DFT results

Rb2LaLuO4 (P2/m) | r2SCAN | density 6.32 g/cm³ | energy above competing phases 30 meV/atom | cohesive energy 5.48 eV/atom
TcIrAl2 (Fm-3m) | r2SCAN | formation energy -0.7 eV per atom
RbSbO<sub>3</sub> (#148) | r2SCAN+rVV10 | shear modulus 37 GPa | Young's modulus 95 GPa
KMnCrTe<sub>2</sub> (#119) | r2SCAN | formation energy -0.7 eV per atom
Ce<sub>2</sub>MgB<sub>6</sub>C<sub>3</sub> (#191) | r2SCAN | density 5.15 g/cm³ | energy above competing phases 12 meV/atom | cohesive energy 6.29 eV/atom | states at Fermi level 0.34 per eV per atom
CoBe5 (F-43m) | PBE | shear modulus 134 GPa | Young's modulus 310 GPa
NiBe<sub>2</sub>B<sub>2</sub> (#139) | r2SCAN | volume 8 Å³ per atom
EuIr<sub>2</sub>Si<sub>2</sub> (#129) | r2SCAN | volume 17 Å³ per atom [measured: EuIr2Si2 (I4/mmm): volume = 16.78 Å³/atom (diffraction)]
SrIr2Cu3 (Cmmm) | r2SCAN | density 11.19 g/cm³ | cohesive energy 4.76 eV/atom | states at Fermi level 0.44 per eV per atom
AcOs<sub>2</sub>P<sub>2</sub> (#139) | PBE | formation energy -0.7 eV per atom
Fe2TiSi (Fm-3m) | r2SCAN | formation energy -0.5 eV per atom
ReO3-type aluminum fluoride | r2SCAN+rVV10 | shear modulus 85.2 GPa | Young's modulus 212 GPa